{"formula": "strontium calcium copper arsenide (SrCaCu2As2)", "sg": "No. 164", "xc": "TASK", "theoretical largest eigenvalue gap in the neighborhood of the Fermi level [eV]": 0.526, "theoretical highest occupied to lowest unoccupied eigenvalue gap [eV]": 0.526}
{"formula": "calcium gallium oxide (CaGa4O7)", "sg": "No. 15", "case": "substitutional W impurity at the Ga site (WGa) (site 2 of 2), 1 in every 8 substituted", "xc": "HSE06", "theoretical largest eigenvalue gap in the neighborhood of the Fermi level [eV]": 3.180, "theoretical highest occupied to lowest unoccupied eigenvalue gap [eV]": 1.259, "net spin magnetization integrated over the cell [μ_B]": 1, "maximum local spin moment [μ_B]": 0.463}
{"formula": "MgNOSc", "sg": "No. 123", "xc": "r2SCAN", "theoretical largest eigenvalue gap in the neighborhood of the Fermi level [eV]": 1.275, "theoretical highest occupied to lowest unoccupied eigenvalue gap [eV]": 1.275}
{"formula": "strontium hafnium oxide (SrHfO3)", "sg": "No. 62", "case": "substitutional K impurity at the Sr site (KSr), 1 in every 8 substituted", "xc": "DD-r2SCANH", "remark": "doubtful: the run may have ended in a false, metastable or unconverged electronic or spin state", "theoretical largest eigenvalue gap in the neighborhood of the Fermi level [eV]": 6.047, "theoretical highest occupied to lowest unoccupied eigenvalue gap [eV]": 0.000, "experimental value": "SrHfO3 (Pnma): band gap = 6.1 eV (film, spectroscopic ellipsometry)"}